Formula, Symmetry, measured, Functional, Result
Zr3YF15, C2/c, -, HSE06, calculated minimum vertical gap between the valence and conduction bands 8.16 eV; calculated band gap including spin-orbit coupling 8.13 eV
C30H32N2O2S2Si2, P-1, -, r2SCAN+rVV10, calculated minimum vertical gap between the valence and conduction bands 1.87 eV
InKSe, Cmcm, -, HSE06, calculated minimum vertical gap between the valence and conduction bands 0.64 eV; calculated band gap including spin-orbit coupling 0.58 eV
beta-Bi5O7I, -, "Bi5O7I (orthorhombic, Ibca): band gap 2.59 eV (powder, UV-Vis diffuse reflectance)", r2SCAN+rVV10, calculated minimum vertical gap between the valence and conduction bands 3.19 eV; calculated band gap including spin-orbit coupling 2.68 eV
IrRuSr2O6, R-3, -, HSE06, calculated minimum vertical gap between the valence and conduction bands 0.85 eV
PdLiRb2F6, I4/mmm, -, r2SCAN, calculated minimum vertical gap between the valence and conduction bands 1.15 eV
ZnAcKS3, P2_1/m, -, HSE06, calculated minimum vertical gap between the valence and conduction bands 3.62 eV; calculated band gap including spin-orbit coupling 3.58 eV; calculated minimum vertical band gap in the presence of SOC 3.58 eV
Ga2CuAsTe2, I-4m2, -, HSE06, calculated minimum vertical gap between the valence and conduction bands 0.94 eV; calculated band gap including spin-orbit coupling 0.75 eV; calculated minimum vertical band gap in the presence of SOC 0.75 eV